MnRhCoAl [F-43m] / r²SCAN / transverse speed of sound in a polycrystal 3.587 km/s / elastic Debye temperature 509.3 K
NiCo₃Al₂ [P4/mmm] / LDA / net moment 0.4 μB/atom
Cu₂InAlS₂Te₂ [P1] / PET-MAD-S 1.6 (machine-learned potential) / shear modulus (Hill average) 24.94 GPa / Young's modulus (Hill average) 65.74 GPa / highest zone-centre vibration of the computed cell 403.2 cm⁻¹ / Poisson's ratio (Hill average) 0.318 / longitudinal speed of sound in a polycrystal 4.273 km/s / transverse speed of sound in a polycrystal 2.208 km/s
HfTiWAl2Ga [P2/m], 2 + 2 superlattice / PET-OMat-S (machine-learned potential) / bulk modulus 140 GPa
ScInTeSe [Pm], 1 + 1 superlattice / HSE06 / calculated band gap 0.7 eV
β-CuCNS [R3m] / HSE06 / volume 18 Å³/atom; vs expt.: CuCNS (Pbca): volume = 16.53 Å³/atom (diffraction)
MgYCuAsP [P3m1], SL with (m, n) = (1, 1) / MS-B86bl / mean electron mass 0.50 m_e
ZnSiPSb [Cc] / MS0 / calculated band gap 1.3 eV